Simulation summary

rhombohedral GeBi2Te4 [R3m, #160], -3% biaxial strain in the (0001) plane / GFN1-xTB (tight binding) / volume per atom 28 Å^3/atom; vs measured: unstrained GeBi2Te4 (R-3m): volume = 29.61 Å³/atom (diffraction)
orthorhombic Hg3SeTe2 [C222, #21] / WC / relative energy E_rel (reference: I-4m2 ordering) -0.004 meV atom⁻¹
rhombohedral Cd2SSe [R3m, #160], +1.5% biaxial strain in the (0001) plane, other dimensions held / GGA-PBEsol / lowest ω_opt(Γ) (< 0 if imaginary) 40.18 cm^-1
Mo2WS5Se [P3m1] / DFT-LDA / orientationally averaged effective hole mass (harmonic average) 0.743 m_0
monoclinic SnCO4 [Cc, #9] / GGA-PBE / unit-cell parameter a 10.06 angstrom / cell length b 8.627 angstrom / lattice parameter c 4.057 angstrom / calculated density 4.003 g/cm³ / mean distance to the closest neighbouring atom 1.604 angstrom / conventional-cell β 113.4 °
tetragonal K2IBr [P4/mmm, #123] / PET-OMat-S (machine-learned potential) / lowest ω_opt(Γ) (< 0 if imaginary) 34.84 cm^-1
Hf3ZrO8 [P-42m] / GGA-PBEsol / lowest ω_opt(Γ) (< 0 if imaginary) 83.01 cm^-1
tetragonal RuPd [P4/mmm, #123] / r²SCAN / unit-cell parameter a 2.688 angstrom / lattice parameter c 3.933 angstrom / calculated density 12.13 g/cm³ / mean distance to the closest neighbouring atom 2.688 angstrom / shortest Ru nearest-neighbor distance 2.688 angstrom
trigonal CdZnO2 [P3m1, #156], -1.5% biaxial strain in the (0001) plane / r²SCAN / unit-cell parameter a 3.344 angstrom / lattice parameter c 22.87 angstrom / calculated density 6.292 g/cm³ / mean distance to the closest neighbouring atom 2.038 angstrom / minimum first-shell distance around O 1.936 angstrom / longest O bond length in the first coordination shell 2.202 angstrom
Cd5S4Se [I-4m2] / PET-MAD-S 1.6 (machine-learned potential) / E_f -0.8 eV/atom
Co2CS [Pmn21], -0.5% biaxial strain in the (010) plane / SevenNet-l3i5 (machine-learned potential) (remark: doubtful: it relaxed to a cell whose proportions differ from the given one's by over 8%) / volume per atom 11 Å^3/atom
trigonal TaNb3Co8 [P3m1, #156], no spin / r²SCAN (remark: doubtful: it includes the strain energy of another functional's geometry) / energy difference ΔE relative to the calculation started from ferromagnetic (FM) order 74.08 meV per Co atom
L12 PdCu3, +2% biaxial strain in the (001) plane, other dimensions held / GGA-PBEsol / mean distance to the closest neighbouring atom 2.611 angstrom / minimum first-shell distance around Pd 2.611 angstrom / longest Pd bond length in the first coordination shell 2.637 angstrom
orthorhombic Ta6NbC7 [Immm, #71] / r²SCAN / density of electronic states g(E) within roughly 0.4 eV on either side of the Fermi level 0.307 states/eV per atom
monoclinic LuScTaNbO8 [P2, #3], +4.5% biaxial strain in the (010) plane / GGA-PBE / orientationally averaged effective hole mass (harmonic average) 1.926 m_0 / E_strained − E_unstrained 45.39 meV atom⁻¹ / direction-averaged in-plane stress σip (positive for tension) 12.71 GPa
W2MoO9 [Cmmm], +1.5% shear strain between [100] and [010] / GGA-PBE / E_strained − E_unstrained 2.614 meV atom⁻¹ / stress in shear 3.984 GPa